crystal	symmetry	case	method	result	experiment
Ga5P2Sb3	Imm2	(100) surface, 8.3 Å film	sX-LDA	theoretical smallest direct gap 1.195 eV	GaP0.40Sb0.60 (alloy, zinc blende, F-43m): band gap 1.04 eV (film, 300 K, spectroscopic ellipsometry)
CdSn2I6	C2/m	sheet, 2 layers	HSE06+D3	theoretical smallest direct gap 2.761 eV	-
Zn2SiF8 (100) surface	C2/m, monoclinic	8.7 Å thick film	HISS	theoretical smallest direct gap 7.673 eV	-
Ge2Si	Cmc21	(100) surface, 11.8 Å film, hydrogen-capped	HSE06	theoretical smallest direct gap 2.015 eV; surface energy relative to the bulk and H2 molecules 0.208 J/m²	-